DFT results

formula	space group	theory	cell volume per atom [Å³ per atom]	expt.
monoclinic Bi2(TeO4)(TeO3)2	C2/c	DFT-HSE06	17.1	-
orthorhombic YMnGe2	Pbam	DFT-r2SCAN	19.0	-
cubic Ta2NbRe	Fm-3m	DFT-r2SCAN	16.9	-
orthorhombic Rb2CrSe3	Cmcm	r2SCAN+U	31.5	-
trigonal Ge2As2Te5	P-3m1	r2SCAN+rVV10	27.3	-
LiSrGe2	Pnma	DFT-r2SCAN	23.1	-
orthorhombic NiGe	Pnma	DFT-r2SCAN	13.3	volume 13.40 Å³/atom (diffraction)
monoclinic Na3AlTe3	P21/c	r2SCAN+rVV10	30.6	volume 31.50 Å³/atom (diffraction)